DFT results

HSE06@PBE run on W₃S₃TeSe₂ (Cm), two-dimensional crystal, 1-layer slab (remark: doubtful) finished: ionization potential (IP) = 6.02 eV
MACE-MPA-0 (machine-learned potential) run on RuNiAl2 (P4/mmm) finished: atomic volume = 12.9 A^3/atom
optB88-vdW run on W₂Mo₃S₃Se₇ (Cm) finished: orientationally averaged effective hole mass (harmonic average) = 0.853 m_0
GGA-PBEsol run on HfMoN₂ (P6̄m2), (112̄0) facet, 7.3 Å thick film finished: D(E) averaged from about 0.2 eV below to about 0.2 eV above EF = 0.546 states/eV per atom
optB88-vdW run on SiGe3 (P-4m2), As substituting for Si, 1 in 8 finished: theoretical maximum bandgap in the neighbourhood of the Fermi energy = 0.324 eV, theoretical HOMO-LUMO gap = 0.000 eV
rSCAN run on rhombohedral graphite (C) (R3̄m), two-dimensional crystal, 1-layer slab finished: electron work function = 4.37 eV; vs lab value: C (graphene, P63/mmc): work function 4.31 eV (monolayer, film, 300 K, scanning Kelvin probe microscopy with gold-calibrated tip)
HSEsol run on rutile TiO₂ finished: theoretical E_gap = 3.34 eV; vs lab value: band gap 3.1 eV (rutile, nominal reported gap)
GGA-PBEsol run on CaFCl (P6₃/mmc), (112̄0) facet, 9.8 Å thick film finished: ionization potential (IP) = 6.47 eV
PBE+D3(BJ) run on NbSe₂ (P6₃/mmc), two-dimensional crystal, 4-layer slab finished: electron work function = 5.57 eV; vs lab value: NbSe2 (P63/mmc): work function 5.9 eV
GGA-PBE run on Pb, slab cut parallel to the (0001) plane, thickness ~12 Å, Na replacing the outermost Pb atoms finished: electron work function = 3.12 eV
GGA-PBE run on Ruddlesden–Popper Sr3Ti2O7 (I4/mmm), La substituting for Sr (12-fold site), 1 in 6 finished: lattice parameter along the a axis = 3.943 Å, cell length c = 20.44 Å, average distance from the impurity site to the 12 nearest atoms = 2.756 Å, volume change per atom = 0.243 %
DFT-LDA run on L10-ordered MnGa, (110) facet, 7.6 Å thick film finished: D(E) averaged from about 0.2 eV below to about 0.2 eV above EF = 0.823 states/eV per atom, electron spin polarization in an energy window around EF = -23.58 %, maximum atom-resolved spin moment = 3.381 μ_B
GGA-PBEsol run on In4AsPN2 (P-42m) finished: Voigt–Reuss–Hill shear modulus = 31.08 GPa, E_VRH = 83.31 GPa, formation energy referenced to the P4̄3m phases of In₄AsP₃ and In₄AsN₃ = 56.45 meV per atom, Poisson's ratio (Hill) = 0.340, hardness (Vickers, empirical estimate) = 4.694 GPa, polycrystalline longitudinal sound velocity = 4.630 km s⁻¹
PBE+D3(BJ) run on Hf₄ZrSe₁₀ (C2/m), two-dimensional crystal, 2-layer slab finished: theoretical E_gap = 0.37 eV
SevenNet-l3i5 (machine-learned potential) run on HfSTe (P3m1), sheet, 1 layer (remark: doubtful: it includes the strain energy of another functional's geometry) finished: ΔEf = -1.20 eV atom⁻¹
GGA-PBEsol run on rocksalt YN (Fm3̄m), (110) facet, 6.9 Å thick film finished: surface energy = 2.19 J m⁻²
GGA-PBE run on PtGe₂ (Pnnm), (010) facet, 9.4 Å thick film finished: mean nearest-neighbour distance = 2.504 Å, slab thickness between the outermost nuclei = 7.793 Å, closest atom–atom distance = 2.473 Å
MACE-MPA-0 (machine-learned potential) run on alpha-cristobalite GeO₂ finished: ΔEf = -1.79 eV atom⁻¹; vs lab value: GeO2 (phase not stated): formation enthalpy -580 kJ/mol, or -2.004 eV/atom (298 K)
GGA-PBEsol run on HfZrTi6N8 (P2/m) finished: D(E) averaged from about 0.4 eV below to about 0.4 eV above EF = 0.397 states/eV per atom
GGA-PBEsol run on Li₄NF (I4₁/a), (001) facet, 9.8 Å thick film finished: theoretical lowest direct bandgap = 1.101 eV
GGA-PBE run on GaVC₂ (P6₃mc), (101̄0) facet, 5.7 Å thick film finished: ionization potential (IP) = 5.25 eV
HSE06@PBE run on PbSe (Cmcm), sheet, 3 layers finished: theoretical E_gap = 1.43 eV; vs lab value: bulk PbSe (halite, Fm-3m): band gap 0.27 eV
SevenNet-0+D3(BJ) (machine-learned potential) run on CdPSe3 (R-3), sheet, 1 layer finished: cleavage energy Ecl = 0.32 J m⁻²
MACE-MPA-0 (machine-learned potential) run on TiGeSi (P2/c) finished: atomic volume = 15.1 A^3/atom